First-principles data

compound, symmetry, system, functional, remark, computed Eg^dir [eV], experiment
akimotoite (MgSiO3), R-3, -1.5% biaxial strain in the (0001) plane, DFT-PBEsol, -, 6.459, "unstrained MgSiO3 (enstatite, Pbca): band gap 8.8 eV (300 K, normal-incidence specular reflectance)"
ordered AgCl0.5Br0.5, Imma, -, HSE06@PBE, -, 1.962, -
MgSnN2, R3m, on the lattice of MgGeN2, DFT (LDA), -, 0.370, "unstrained MgSnN2 (alloy, Fm-3m): band gap 2.3 eV"
rhombohedral lithium metaniobate, R3c, "uniaxially strained by +2.4% along [11-20], zero transverse strain", DFT-HSE06, -, 4.827, "unstrained LiNbO3 (R3c): smallest direct gap 3.9 eV (single crystal, 298 K, direct transition)"
rubidium potassium sulfide RbKS3, Cmc21, -, DFT-PBEsol, -, 1.393, -
gallium monoarsenide (GaAs), -, -, PBE0@PBE, -, 1.514, band gap 1.43 eV (bulk)
HfZr2GeO8, I-4, "+1% equibiaxial strain in (001), other strain components zero", DFT-PBE, -, 4.240, -
GeZr3O8, P-4m2, -, DFT-PBEsol, -, 0.962, -
HfZrSi2O8, Pm, -, DFT-r2SCAN, -, 4.855, -
HfSnO4, Cmmm, -0.8% biaxial strain in the (100) plane, PBE0@PBE, -, 4.743, -
ordered Cs0.5Rb0.5Br, P-3m1, -, B3PW91, -, 6.066, -
cadmium selenide CdSe2, Pa-3, in the CuSe2 lattice, DFT-PBEsol, -, 0.199, -
tetragonal tungstia, P4/ncc, -, HSE06@PBE, -, 2.374, "WO3 (P21/c): smallest direct gap 3.5 eV (direct optical gap, photoelectrochemical)"
ordered MoS1.5Se0.5, P3m1, +1% axial strain in the [1-100] direction, HSE06@PBE, -, 1.896, -
lithium silver fluoride LiAgF4, P21/c, pressure: 5 GPa, DFT-PBEsol, -, 1.712, -
barium zirconium sulfide Ba3Zr2S7, I4/mmm, -, DFT (LDA), -, 0.622, "Ba3Zr2S7 (P42/mnm): band gap 1.28 eV (single crystal, 295 K, photoluminescence peak)"
CuSbPCl, P3m1, "-2.25% equibiaxial strain in (0001), other strain components zero", PBE+D3(BJ), -, 0.778, -
Cs2S3, Cmc21, -1% biaxial strain in the (010) plane, DFT-HSE06, -, 2.491, -
1T-stannic selenide, -, "uniaxially strained by +2.25% along [11-20], zero transverse strain", GW (G0W0@PBE), -, 1.076, unstrained SnSe2 (P-3m1): smallest direct gap 1.62 eV (optical measurement)
SrTiO3, P4/mbm, -, B3LYP, -, 3.726, "SrTiO3 (perovskite, Pm-3m): smallest direct gap 3.75 eV (ellipsometry)"
Ge3Si3N8, C2, +0.5% uniaxial strain along [100], GLLB-SC, -, 4.485, -
kesterite copper zinc tin selenide, -, under biaxial strain of -2.25% in the (001) plane, LAK, -, 0.382, unstrained Cu2ZnSnSe4 (I-4): band gap 1.0 eV (direct)
rhombohedral indium(II) selenide, -, -, DFT (LDA), doubtful: the gap is so narrow that the bands may be crossed or inverted, 0.083, smallest direct gap 1.35 eV (rhombohedral)
Ga2S2Te, I41md, +0.8% biaxial strain in the (001) plane, HSE06@PBE, -, 3.084, -